First-principles data

When MgAl2O4 spinel is calculated with DFT-r2SCAN, the shear modulus of elasticity is 107 GPa and the modulus of elasticity is 272 GPa. As measured, MgAl2O4 (Fd-3m) has a shear modulus of 108.5 GPa (spinel, 298 K) and a Young's modulus of 237.9 GPa (spinel, ceramic, about 5% porosity, sintered).

We ran r²SCAN+rVV10 on Cs2AgBiCl6 double perovskite and found that its volume is 31 Å³ per atom. When it is measured, the volume is 31.43 Å³/atom (293 K, diffraction).

When Ta2NiAs (P21/m) is calculated with DFT-r2SCAN, the middle principal plasma frequency normalised by the highest is 0.85, the total solar absorptance of a smooth, flat surface is 47 %, the light transmittance τ_v of a layer of thickness 200 nm under daylight illumination is 0.00 %, the localized surface plasmon resonance quality factor −ε_1/ε_2 at 555 nm is 0.00, the optical reflectivity at a wavelength of 555 nm is 49 % and the variation of reflectance R with polarisation at 555 nm is 4 points.

When SmCuIn2 (130) (Cmcm) is calculated with DFT-r2SCAN, the γ_surf is 0.9 J m⁻².

We ran DFT-r2SCAN on Zr2NbSi2 (221) (P4/mbm) and found that its E_vac − E_F is 4.0 eV.

We ran r²SCAN+U on PtVO4 (I41md) and found that its computed minimum direct energy gap is 1.10 eV and its computed SOC-corrected band gap is 0.83 eV.

We ran G0W0 from r²SCAN, before the exciton on FeSi-type RuSi (P213) and found that its one-shot GW bandgap before subtracting the exciton binding energy is 0.44 eV.

When Pr2InN (Cmcm) is calculated with DFT-r2SCAN (remark: 4f moments left out), the net spin moment is 0.0 Bohr magnetons per atom.